| formula | symmetry | case | measured | theory | average volume per atom [Å³ per atom] |
|---|---|---|---|---|---|
| In4GaP2As3 | Imm2 | +1% biaxial strain in the (100) plane | - | DFT (PBEsol) | 27 |
| Mo2S3Se | P-3m1 | P-3m1 order with 20% unlike pairs | - | PBE+D3(BJ) | 18 |
| AlB3N4 | Pmm2 | at 3 GPa | - | PBE+D3(BJ) | 9 |
| Zn4GeSiO8 | P3m1 | - | - | SevenNet-l3i5 (machine-learned potential) | 11 |
| rock salt niobium carbide | - | -4.5% biaxial strain in the (111) plane | unstrained NbC (Fm-3m): volume 11.16 Å³/atom (diffraction) | DFT (PBEsol) | 10 |
| hafnium disulfide (HfS2) | P6_3/mmc | - | - | rev-vdW-DF2 | 22 |
| trigonal Se | P3221 | - | volume 27.26 Å³/atom (diffraction) | DFT (PBEsol) | 24 |
| stannite-type CZTSe | - | +0.75% biaxial strain in the (100) plane | unstrained Cu2ZnSnSe4 (I-42m): volume 22.93 Å³/atom (diffraction) | DFT (PBEsol) | 23 |
| GeSn2S3Se3 | P3m1 | - | - | PBE+D3(BJ) | 23 |
| NiAs-type molybdenum mononitride | - | -1.5% biaxial strain in the (11-20) plane | unstrained MoN (P63mc): volume 10.01 Å³/atom (diffraction) | CHGNet 0.3.0 (machine-learned potential) | 10 |
| Cd6Se3TeS2 | P2 | - | - | PET-OMat-S (machine-learned potential) | 26 |
| Sc5Al2Sb7 | C2/m | - | - | SevenNet-l3i5 (machine-learned potential) | 25 |